- Os4GeSi5 (space group P21212): r2SCAN meta-GGA electronic dielectric permittivity ε_el (r2SCAN meta-GGA) 17.87
- As16Cd7Mo (space group I222, no. 23), (211) face: r²SCAN+rVV10 (remark: may be polar) specific surface energy 0.6 J/m²
- SrTeSe2 (space group P-421m): r²SCAN+rVV10 calculated density 5.69 g/cm3, E_hull (compound itself excluded from the hull) 62 meV atom⁻¹, energy of cohesion 3.62 eV per atom
- SrLa2O3S (space group R3m), (01-15) surface: r2SCAN meta-GGA specific surface energy 0.6 J/m²
- Ba2CuSi3 (space group P6/mmm, no. 191), (20-21) face: r2SCAN meta-GGA (remark: on (20−21), nearest to Ba and Si) NH3 dissociation barrier starting from the gas-phase molecule at the r2SCAN level 0.21 eV, dissociation barrier of adsorbed NH3 (r2SCAN) 0.84 eV, energy of the NH3 dissociation transition state with the r2SCAN functional 0.21 eV, energy of dissociatively adsorbed NH3 with adjacent fragments, using the r²SCAN functional -0.77 eV
- Cu2Rb2STe (space group Pmmn, no. 59), (001) face: r2SCAN meta-GGA specific surface energy 0.1 J/m²
- BiIrSe (space group P2_13, no. 198): r2SCAN meta-GGA electronic dielectric permittivity ε_el (r2SCAN meta-GGA) 20.94
- AgAl2NaO4 (space group P-3m1, no. 164): r²SCAN+rVV10 magnetization M 0.0 Bohr magnetons per atom
- FOY (space group Pnma, no. 62): PBE0 calculated electronic band gap 7.8 eV; vs expt.: FOY (R-3m): band gap = 7.2 eV (powder)
- GeMn6 (space group P-1, no. 2): r2SCAN meta-GGA magnetization M 0.0 Bohr magnetons per atom
- Cl4HIn4O6Sc (space group P2_1/m, no. 11): optB86b-vdW mean atomic volume 18 Å3/atom
- Li4TaCu3P4 (space group P-43m): HSE06 hybrid DFT calculated electronic band gap 1.9 eV
- Tl2Hf2O5 (space group P-1): r2SCAN meta-GGA mean atomic volume 16 Å3/atom
- Be7Li8O12Zn (space group P1, no. 1): HSE06 hybrid DFT calculated smallest direct gap 6.62 eV
- Ga4Mn (space group Im-3m, no. 229), (211) face: r2SCAN meta-GGA specific surface energy 1.2 J/m²
- YNi4Ge (space group Cccm): r2SCAN meta-GGA shear modulus G 69 GPa, modulus of elasticity in tension 180 GPa
- CdIn6Se4SnTe8 (space group P1, no. 1), point defect Ag_{i}: r²SCAN+rVV10 ΔV on adding one Ag atom 21.5 Å³, change in the cell's net magnetic moment due to a single silver interstitial 0.00 μB
- orthorhombic N5Ta3: DFT (PBEsol) magnetization M 0.0 Bohr magnetons per atom
- N2OSmTa (space group Pmn2_1, no. 31): GW (G₀W₀@r²SCAN) (remark: 4f levels left out) calculated electronic band gap 2.4 eV
- AlCo3Nb20Pt6 (space group Pm, no. 6): r2SCAN meta-GGA formation enthalpy -0.4 eV per atom
- Fe6Ga (space group R-3m, no. 166), (02-27) face: r2SCAN meta-GGA specific surface energy 2.3 J/m²
- MgZn2In3Al4SnSbN12 (space group P1): r2SCAN meta-GGA shear modulus G 82 GPa, modulus of elasticity in tension 210 GPa
- SrNb6O16 (space group Amm2): HSE06 hybrid DFT calculated smallest direct gap 3.79 eV
- Au3Hf4Na5O12 (space group Cmcm, no. 63): r2SCAN meta-GGA magnetization M 0.0 Bohr magnetons per atom
- Ag6Al8S15 (space group F23, no. 196), (100) face: r²SCAN+rVV10 (remark: may be polar) specific surface energy 0.5 J/m²
- Os2TaSi (space group Fm-3m), (111) surface: r2SCAN meta-GGA (remark: perhaps lowered by a distortion) specific surface energy 1.3 J/m²
- AgSe2Tb (space group Pnma, no. 62): DD-RSH-CAM (remark: 4f levels left out) calculated difference between the lowest direct and fundamental band gaps (E_dir − E_g) in DD-RSH-CAM 0.02 eV
- Bi5AlTiSi5O21 (space group P1), no spin: B3LYP calculated electronic band gap 4.5 eV
- DyIn3O6 (space group I2_12_12_1, no. 24): an optimally tuned hybrid (PBE-based) (remark: 4f levels left out) calculated smallest vertical gap minus fundamental gap at the optimally tuned hybrid level 0.02 eV, tuned fraction of short-range exact exchange 23.6 %, spatial spread of the Wannier orbital on which the hybrid functional is tuned 1.20 Å²
- KCa2LaFe2O6(TeO3) (space group P21): r2SCAN meta-GGA mean atomic volume 15 Å3/atom
- CsAc2CuTeSe3 (space group Cmcm): r²SCAN+rVV10 calculated electronic band gap 1.5 eV
- RbKPdTeO5 (space group P21/m): r2SCAN meta-GGA mean atomic volume 15 Å3/atom